Simulation summary

Calculations on TiInP2 in P4/mmm with SevenNet-l3i5 (machine-learned potential) yield a V/N of 18.6 A^3/atom.
Calculations on K2AgNiF6 in Fm-3m with PBE+U yield a V/N of 15.2 A^3/atom.
With GGA-PBEsol, we obtain for ScAlN2 in R3m a V/N of 12.3 A^3/atom.
With optB88-vdW, we obtain for AlInGa2Sb4 in P222 a V/N of 26.5 A^3/atom.
Calculations on Pt2SSe3 in P2/m (-1.5% uniaxial strain along [010]) with GFN1-xTB (tight binding) yield a V/N of 18.2 A^3/atom.
Calculations on magnesioferrite (MgFe2O4) with GGA-PBEsol (remark: not the ground state) yield a V/N of 10.5 A^3/atom. In experiments on it, the volume is 10.43 Å³/atom (diffraction).
Calculations on O3-NaCoO2 in R-3m (+3% uniaxial strain along [1-100]) with PET-MAD-S 1.6+D3(BJ) (machine-learned potential) yield a V/N of 9.3 A^3/atom.
Calculations on AuAlNI in R3m with r2SCAN+D3(BJ) yield a V/N of 20.5 A^3/atom.